Simulation summary

compound	space group	system	functional	result	experiment
hexagonal-diamond Ge	P63/mmc	at 4.5 GPa	GFN1-xTB (tight binding)	volume per atom 23.0 Å³/atom	Ge (Fd-3m) at ambient pressure: volume 22.63 Å³/atom (diffraction)
wurtzite AlN	P6_3mc, No. 186	+1.5% biaxial strain in the (0001) plane, other dimensions held	DFT (r2SCAN)	mean distance to the closest neighbouring atom 1.910 angstrom; shortest N–neighbor distance in the first coordination shell 1.910 angstrom; largest N–ligand distance in the first coordination shell 1.911 angstrom	-
PbVO3	Pm-3m	on the lattice of PbSbO3	DFT-PBE	mean distance to the closest neighbouring atom 2.287 angstrom; average distance from the V site to its 6 nearest neighbors 2.112 angstrom	-
trigonal MoSn3Se8	P-3m1, No. 164	-	rev-vdW-DF2	heat of formation -0.26 eV per atom	-
Si5CGe4	Imm2	+1.5% biaxial strain in the (001) plane	GFN1-xTB (tight binding)	wavenumber of the lowest-lying optical phonon at the Brillouin zone centre (negative if imaginary) -73.39 cm⁻¹	-
hexagonal Mo2NbN3	P-6, No. 174	-	DFT (r2SCAN)	a 5.146 angstrom; unit-cell parameter c 2.891 angstrom; D_calc 8.188 g/cm^3; mean distance to the closest neighbouring atom 2.036 angstrom; shortest N–neighbor distance in the first coordination shell 1.976 angstrom; largest N–ligand distance in the first coordination shell 2.162 angstrom	-
monoclinic GeSi3C3Sn	Pm, No. 6	-2.4% biaxial strain in the (010) plane, other dimensions held	WC	N(E) within ~0.2 eV of E_F 0.072 states/eV per atom	-
trigonal MgCoO2	P3m1, No. 156	-	vdW-DF-C09	net magnetic moment μ 0.73 μ_B/atom	-